{"formula": "La2IrIn", "sg": "Cmcm, orthorhombic", "xc": "r2SCAN", "number of 5s electrons per indium atom in filled states": 1.3, "centre of gravity of the occupied In 5s states with respect to the Fermi energy [eV]": -5.27, "number of 5p electrons per indium atom in filled states": 2.0, "centre of gravity of the occupied In 5p states with respect to the Fermi energy [eV]": -1.61}
{"formula": "RbTlFe2Cl8", "sg": "C2/m, monoclinic", "xc": "r2SCAN+U+rVV10", "number of 4p electrons per rubidium atom in filled states": 6.0, "occupied Rb 4p band centre relative to the VBM [eV]": -8.73, "number of 6s electrons per thallium atom in filled states": 2.0, "occupied Tl 6s band centre relative to the VBM [eV]": -2.56, "number of 6p electrons per thallium atom in filled states": 0.7, "number of 3d electrons per iron atom in filled states": 5.8}
{"formula": "Sn6Sb2AsTe3", "sg": "C2/m", "xc": "r2SCAN+rVV10", "volume per atom [Å³/atom]": 28.8}
{"formula": "C7H5N", "sg": "C2/c, monoclinic", "xc": "r2SCAN+rVV10", "volume per atom [Å³/atom]": 9.9, "lab value": "volume = 10.85 Å³/atom (123 K, diffraction)"}
{"formula": "Na2MgTe2", "sg": "Ibam, orthorhombic", "xc": "r2SCAN+rVV10", "V_zz(Na) [×10²¹ V/m²]": -0.68, "Na-site field-gradient asymmetry parameter": 0.42, "modulus of the sodium nuclear quadrupole coupling e²Qq/h [MHz]": 1.70, "highest-frequency Na NQR line [MHz]": 0.876, "V_zz(Mg) [×10²¹ V/m²]": 0.50, "Mg-site field-gradient asymmetry parameter": 0.35}
{"formula": "ordered Cd0.5Zn0.5NiF4", "sg": "Cmmm, orthorhombic", "xc": "r2SCAN+U", "hull distance [meV atom⁻¹]": 30, "mass density [g/cm3]": 5.06}
{"formula": "CaAl4", "sg": "I4/mmm, tetragonal", "xc": "r2SCAN", "perceptual lightness L*": 82, "a* (CIELAB colour)": 2, "CIELAB yellow-blue coordinate b*": -7, "metric chroma C*_ab": 7}
{"formula": "ZrV(PO4)2", "sg": "C2/m, monoclinic", "xc": "r2SCAN+U", "shortest P–O bond length [angstrom]": 1.49, "shortest Zr–O bond length [angstrom]": 2.04, "shortest V–O bond length [angstrom]": 2.08}
{"formula": "Sc4Au2ZnGa", "sg": "R-3m, rhombohedral", "xc": "r2SCAN", "B_0 [GPa]": 98}
{"formula": "ScPdAl", "sg": "Pnma, orthorhombic", "xc": "r2SCAN", "interband part of Im ε(ω) at a photon energy of 3 eV": 8.4, "interband part of Im ε(ω) at a photon energy of 5 eV": 9.1}
{"formula": "1T-NbSe2", "xc": "r2SCAN+rVV10", "V_zz(Nb) [×10²¹ V/m²]": -7.64, "Nb-site field-gradient asymmetry parameter": 0.00, "modulus of the niobium nuclear quadrupole coupling e²Qq/h [MHz]": 59.1, "highest-frequency Nb NQR line [MHz]": 9.85, "V_zz(Se) [×10²¹ V/m²]": -3.53, "Se-site field-gradient asymmetry parameter": 0.00, "lab value": "NbSe2 (P63/mmc): quadrupole coupling = 62 MHz (for Nb, roughly, for ⁹³Nb, above the charge-density-wave transition, by nuclear magnetic resonance)"}
{"formula": "CrV2O6", "sg": "C2", "xc": "r2SCAN+U", "electron effective mass for density of states calculations [m0]": 3.0, "N_c at 300 K [cm^-3]": 1.3e+20, "energy of the next same-spin conduction band above the lowest conduction band [eV]": 0.05, "energy offset to the CBM of the other spin channel [eV]": 0.40, "effective mass (holes) [m0]": 8.8, "m_dh* [m0]": 6.1}
{"formula": "CsY(NH2)4", "sg": "C2/c, monoclinic", "xc": "r2SCAN", "electron effective mass for density of states calculations [m0]": 0.48, "N_c at 300 K [cm^-3]": 8.4e+18, "CB1–CB2 separation [eV]": 1.28, "effective mass (holes) [m0]": 4.1, "m_dh* [m0]": 5.9, "effective density of states at the valence band edge at 300 K [cm^-3]": 3.6e+20}
{"formula": "Sr2AgNpO6", "sg": "C2/m, monoclinic", "xc": "r2SCAN", "electron effective mass m* [m0]": 4.80}
{"formula": "ScPaI6", "sg": "C2/m, monoclinic", "xc": "r2SCAN+rVV10", "ΔH_f [eV/atom]": -1.21}
{"formula": "SrLaPS", "sg": "R3m, rhombohedral", "xc": "r2SCAN+rVV10", "modulus of the lanthanum nuclear quadrupole coupling e²Qq/h [MHz]": 15.7, "highest-frequency La NQR line [MHz]": 3.37, "V_zz(P) [×10²¹ V/m²]": 1.11, "P-site field-gradient asymmetry parameter": 0.00, "V_zz(S) [×10²¹ V/m²]": -0.85, "S-site field-gradient asymmetry parameter": 0.00}
{"formula": "Rh2IrZn", "sg": "P4/mmm, tetragonal", "xc": "r2SCAN", "V_zz(Rh) [×10²¹ V/m²]": 1.89, "Rh-site field-gradient asymmetry parameter": 0.00, "V_zz(Zn) [×10²¹ V/m²]": -2.62, "Zn-site field-gradient asymmetry parameter": 0.00, "modulus of the zinc nuclear quadrupole coupling e²Qq/h [MHz]": 7.74, "highest-frequency Zn NQR line [MHz]": 2.32}
{"formula": "RbLu(NH2)4", "sg": "C2/c, monoclinic", "xc": "HSE06", "calculated direct band gap [eV]": 3.99, "calculated E_g^SOC [eV]": 3.95}
{"formula": "ordered Na1.5Li0.5TiF6", "sg": "P-421c, tetragonal", "xc": "r2SCAN+SOC", "valence-band spin-splitting energy [meV]": 10, "energy separation of the spin-split conduction bands [meV]": 0.00}
{"formula": "Ca7SnGe2N2", "sg": "Cmmm, orthorhombic", "xc": "r2SCAN", "average atomic basin volume of calcium from Bader analysis [Å^3]": 14.7, "average atomic basin volume of tin from Bader analysis [Å^3]": 52.2, "average atomic basin volume of germanium from Bader analysis [Å^3]": 39.6, "average atomic basin volume of nitrogen from Bader analysis [Å^3]": 19.9}
{"formula": "MgIn6Bi2", "sg": "C2/c, monoclinic", "xc": "r2SCAN+rVV10", "modulus of the bismuth nuclear quadrupole coupling e²Qq/h [MHz]": 280, "highest-frequency Bi NQR line [MHz]": 46.2}
{"formula": "Fe4RhIr3", "sg": "Pmmm, orthorhombic", "xc": "r2SCAN+SOC", "magnetic anisotropy constant K [MJ/m³]": 1.44, "E_MCA [meV per magnetic atom]": 0.24}
{"formula": "CsTlGeOSe2", "sg": "C2/m, monoclinic", "xc": "HSE06", "calculated direct band gap [eV]": 2.92, "calculated E_g^SOC [eV]": 2.75, "calculated direct gap E_g,dir with spin-orbit coupling included [eV]": 2.80}
{"formula": "SnB12H12", "sg": "C2/c, monoclinic", "xc": "r2SCAN", "Bader partial charge averaged over Sn sites [e]": 1.37, "Bader partial charge averaged over B sites [e]": 0.50, "Bader partial charge averaged over H sites [e]": -0.62}